First-principles data

| crystal | space group | system | functional | remark | result | observed |
|---|---|---|---|---|---|---|
| hydrogen | I4/mmm, #139 | at 3 GPa | r²SCAN+D3(BJ) | - | softest optical mode frequency at q = 0 (negative if unstable) 279.7 cm⁻¹ | - |
| BeHgMg2S4 (beryllium mercury magnesium sulfide) | R3m, #160 | - | hybrid DFT (HSE06) | - | compression modulus 64 GPa | - |
| Bi4 Ge1 Hg2 Sn1 | I-4, #82 | - | hybrid DFT (HSE06) | - | density of electronic states g(E) within roughly 0.2 eV on either side of the Fermi level 0.093 states/eV per atom | - |
| KNa2TlBr2Cl2 | P2/m | - | DFT (PBEsol) | - | isotropic aggregate VS 1.614 km s⁻¹; θD from the mean sound velocity 175.6 K | - |
| BaZnS2 (barium zinc sulfide) | R-3m, #166 | - | DFT (PBEsol) | - | mh* (harmonic average over directions) 0.902 m0; arithmetic mean of the Voigt and Reuss shear moduli 3.08 GPa; E_VRH 8.91 GPa; elastic stiffness c11 32.79 GPa; elastic stiffness c12 20.79 GPa | - |
| Ni1 P1 Te1 | P3m1, #156 | - | rVV10 | - | average volume per atom 19.4 A^3/atom | - |
| Pd1 Se4 Te1 | P2/m, #10 | - | DFT (PBEsol) | doubtful: the cell and its end members may not have kept one structure | ΔH_mix relative to PdTe5 (P2/m) and PdSe5 (P2/m) -14.52 meV/atom | - |
| NaCeS2 (sodium cerium sulfide) | R-3m, #166 | - | DFT (r2SCAN) | - | average volume per atom 24.9 A^3/atom | - |
| intermetallic PdNi2AgSn2 | Cmmm, #65 | +1.6% biaxial strain in the (100) plane | DFT (PBEsol) | - | density of electronic states g(E) within roughly 0.2 eV on either side of the Fermi level 0.511 states/eV per atom; energy relative to the unstrained structure 4.220 meV/atom; average in-plane stress (σxx + σyy)/2 (tensile > 0) 2.464 GPa | - |
| Cl5 Cs2 I1 Sn1 | I4mm, #107 | - | DFT (r2SCAN) | - | average volume per atom 34.9 A^3/atom | - |
| N4 Pt1 Si4 Zn1 | P4_2/mcm, #132 | - | DFT (PBEsol) | - | E_f 0.70 eV/atom | - |
| Ge12 Si3 Sn1 | P3m1, #156 | +3% biaxial strain in the (0001) plane | HISS | - | theoretical Eg (direct) 0.257 eV; energy relative to the unstrained structure 25.64 meV/atom; average in-plane stress (σxx + σyy)/2 (tensile > 0) 5.814 GPa | - |
| AgBa2TlI6 | R3 | on the lattice of KBa2TlI6 | r²SCAN+D4 | - | theoretical Eg (direct) 3.548 eV | - |
| ScInO (scandium indium oxide) | R-3m, #166 | - | rMS-RPBEl | doubtful: it includes the strain energy of another functional's geometry | E_f -1.96 eV/atom | - |
| Al3 Au2 Cu1 Hf1 Ti2 | Amm2, #38 | - | DFT (r2SCAN) | doubtful | e-ph coupling constant 0.302; electron MFP at 300 K 3.901 nm | - |
| CdAu2F8 (cadmium gold fluoride) | C2/m, #12 | - | optB88-vdW | - | average volume per atom 15.0 A^3/atom | CdAu2F8 (P4/mcc): volume = 15.55 Å³/atom (diffraction) |
| BaPtAl2 | R3m | - | DFT (PBEsol) | - | density of electronic states g(E) within roughly 0.2 eV on either side of the Fermi level 0.711 states/eV per atom; mean magnitude of the group velocity on the Fermi surface 3.635 10⁵ m/s; arithmetic mean of the Voigt and Reuss shear moduli 28.64 GPa; E_VRH 74.50 GPa; elastic stiffness c11 147.2 GPa; elastic stiffness c12 52.90 GPa | - |
| Be1 Br1 Cl2 Cs1 | Cc, #9 | - | DFT (r2SCAN) | - | min. Cs–1NN distance 3.551 Å; longest Cs–neighbour distance in the first coordination sphere 3.673 Å | - |
| KRb2Sc3Te6 (potassium rubidium scandium telluride) | Cm, #8 | - | PET-OMat-S (machine-learned potential) | - | isotropic aggregate VS 1.928 km s⁻¹; θD from the mean sound velocity 196.3 K | - |
| CaYAuTe3 | Cmcm | - | DFT (r2SCAN) | doubtful | average high-frequency dielectric constant 9.574; orientationally averaged refractive index in the long-wavelength limit 3.094 | - |
| ScAg2Si2 (scandium silver silicide) | I4/mmm, #139 | - | DFT (PBEsol) | - | softest optical mode frequency at q = 0 (negative if unstable) 81.69 cm⁻¹ | - |
| Li2AlRhO4 | P2/m | - | hybrid DFT (HSE06) | - | E_f -2.12 eV/atom | - |
| Ag3 Nb1 S2 Se1 Te1 | Cm, #8 | - | HISS | - | theoretical band gap 2.32 eV | - |
| Zr2Mo | Fmmm | - | DFT (r2SCAN) | - | average volume per atom 20.3 A^3/atom | - |
| CsAlTe2 | C2/c | - | DFT (r2SCAN) | - | average volume per atom 42.1 A^3/atom | - |
| S5 Se1 Ti3 | R3, #146 | - | r²SCAN+D3(BJ)-ATM+SOC | - | E_f -1.54 eV/atom | - |
| intermetallic Hf2MoPd | P4/mmm, #123 | - | hybrid DFT (HSE06) | - | average volume per atom 18.2 A^3/atom | - |
| Al1 B2 Ga1 N4 | Amm2, #38 | -0.8% biaxial strain in the (001) plane | DFT (r2SCAN) | - | average volume per atom 8.2 A^3/atom | - |
| ScInS3 | P21/m | +0.75% uniaxial strain along [010] | rVV10 | - | average volume per atom 25.2 A^3/atom | - |
| S3 Se1 Sn2 | R-3m, #166 | -2.4% biaxial strain in the (0001) plane | MACE-MPA-0 (machine-learned potential) | - | energy relative to the unstrained structure 8.150 meV/atom; average in-plane stress (σxx + σyy)/2 (tensile > 0) -2.303 GPa | - |
| O7 Si2 Sr1 Zr1 | C2, #5 | - | r²SCAN+D3(BJ) | - | softest optical mode frequency at q = 0 (negative if unstable) 57.71 cm⁻¹; average high-frequency dielectric constant 3.192; orientationally averaged refractive index in the long-wavelength limit 1.786 | - |
| intermetallic Mg6InSn | P4/mmm, #123 | - | TPSS | - | density of electronic states g(E) within roughly 0.2 eV on either side of the Fermi level 0.438 states/eV per atom | - |